compound & symmetry & system & theory & remark & VBM depth below vacuum [eV] & expt. \\
\hline
Al2PN & - & sheet & HSE06 & - & 5.10 & - \\
In2GaS3 & - & two-dimensional crystal & PBE & - & 6.29 & - \\
tetragonal SrTiO3 & I4/mcm & (100) surface, 11.0 Å film & PBEsol & - & 6.32 & SrTiO3 (cubic perovskite, Pm-3m): ionisation energy 7.5 eV ((001) face, photoelectron spectroscopy) \\
2H-WSSe & P6_3mc & two-dimensional crystal, 2 layers & LDA & doubtful & 4.62 & - \\
SrZrO2 & R3m & (11-20) surface plane, 5.5 Å film & HSE06 & - & 2.72 & - \\
hexagonal Na3Bi & P6_3/mmc & (0001) surface plane, 14.4 Å film & r2SCAN & - & 2.87 & - \\
K2MgH2F2 & I4/mmm & (001) surface plane, 6.6 Å film & PBE & - & 4.21 & - \\
GeBi2Te4 & R3m & two-dimensional crystal, 1 layer & HSE06 & doubtful & 5.59 & - \\
Al2InGaTeSe3 & - & sheet & r2SCAN+rVV10 & doubtful & 6.13 & - \\
zinc-blende GaN & F-43m & (110) surface, 9.5 Å film & r2SCAN & - & 6.07 & GaN (P63mc): ionisation energy 7.5 eV (p-type; sum of electron affinity and band gap) \\
3R-MoSSe & R3m & sheet, 1 layer & LDA & doubtful & 5.52 & - \\
InGaAsBi & R3m & (11-20) surface, 11.0 Å film & PBE & - & 4.26 & - \\